First-principles data

1. Al2AgS4 (space group No. 111): BLYP volume 23.9 Å3/atom
2. ordered BaMg0.75Zn0.25 (space group No. 123): r2SCAN meta-GGA volume 39.7 Å3/atom
3. PdPtCo2Si2 (space group No. 115): rSCAN volume 13.6 Å3/atom
4. Ru2Ge3 (space group No. 167), +0.5% biaxial strain parallel to (10-10): r2SCAN meta-GGA volume 17.1 Å3/atom [experiment: unstrained Ru2Ge3 (Pbcn): volume = 14.68 Å³/atom (diffraction)]
5. SO3 (space group No. 114), 2 GPa: r2SCAN+D3(BJ) volume 12.0 Å3/atom [experiment: SO3 (Pna21) at ambient pressure: volume = 14.49 Å³/atom (diffraction)]
6. Sc4C2SbAs (space group No. 187): PET-MAD-S 1.6 (machine-learned potential) volume 17.2 Å3/atom
7. Cs2KCrF6 (space group Fm-3m): r2SCAN meta-GGA volume 18.2 Å3/atom [experiment: volume = 18.25 Å³/atom (diffraction)]
8. AlNaSe2 (space group No. 140): DFT (PBEsol) volume 22.4 Å3/atom [experiment: AlNaSe2 (C2/c): volume = 24.88 Å³/atom (diffraction)]
9. MoWP2As2 (space group No. 8): PET-OMat-S (machine-learned potential) volume 16.0 Å3/atom
10. Ga2Au2Se3S (space group No. 42): DFT (PBEsol) volume 31.2 Å3/atom
11. BaPb2P2O8 (space group R3m): DFT-LDA volume 13.3 Å3/atom
12. ordered InAs0.5P0.5 (space group No. 123): r2SCAN meta-GGA volume 21.9 Å3/atom
13. Eu2O2Se (space group No. 164): DFT (PBEsol) volume 18.0 Å3/atom
14. Be4Hg2SeTe5 (space group No. 156): WC volume 25.1 Å3/atom
15. C16H4F10N4 (space group P-1): r2SCAN+rVV10 volume 10.3 Å3/atom [experiment: volume = 10.82 Å³/atom (100 K, diffraction)]
16. PbF2 (space group P4/nmm): PET-OMAD-S (machine-learned potential) volume 15.4 Å3/atom [experiment: PbF2 (Fm-3m): volume = 17.46 Å³/atom (diffraction)]
17. SnLu2O (space group No. 129), ε_[110] = +3%, uniaxial: SevenNet-l3i5 (machine-learned potential) volume 20.7 Å3/atom
18. Mn2Pb3Se3Te2 (space group R-3m): r2SCAN meta-GGA volume 27.5 Å3/atom
19. Sn4Pb2Se5Te (space group No. 156): DFT (PBEsol) volume 27.7 Å3/atom
20. Sr4BaS5 (space group I4/mmm): r2SCAN meta-GGA volume 28.8 Å3/atom
21. IrAsO4 (space group No. 15): MACE-MPA-0 (machine-learned potential) volume 12.4 Å3/atom
22. CdRbCl2Br (space group No. 123): r2SCAN+D3(BJ) volume 29.4 Å3/atom
23. ScHSSe (space group Cmc21): rev-vdW-DF2 volume 21.4 Å3/atom
24. Pt2FeGe (space group No. 225): DFT (PBEsol) volume 14.4 Å3/atom
25. Cu2PbSrAs2 (space group No. 164): r2SCAN meta-GGA volume 21.9 Å3/atom
26. Ga2Mg5Bi (space group I4/mmm), +1.6% biaxial strain in the (001) plane: PET-OMAD-S (machine-learned potential) volume 21.8 Å3/atom
27. InAlSi2Te6 (space group No. 149): HSE06+D3 volume 30.4 Å3/atom
28. AuAlB4 (space group No. 191): mBEEF volume 9.3 Å3/atom
29. B2 CaTe, 1.5 GPa: MS-B86bl volume 29.8 Å3/atom [experiment: CaTe (Fm-3m) at ambient pressure: volume = 31.93 Å³/atom (diffraction)]
30. Bi3FeRh4La2 (space group No. 115): HSE03 (remark: not the ground state) volume 22.0 Å3/atom
31. Al3Pu (space group No. 221), +4.5% biaxial strain parallel to (001): mBEEF volume 19.5 Å3/atom
32. HfNbZn6 (space group P4/mmm): HSE12s volume 15.9 Å3/atom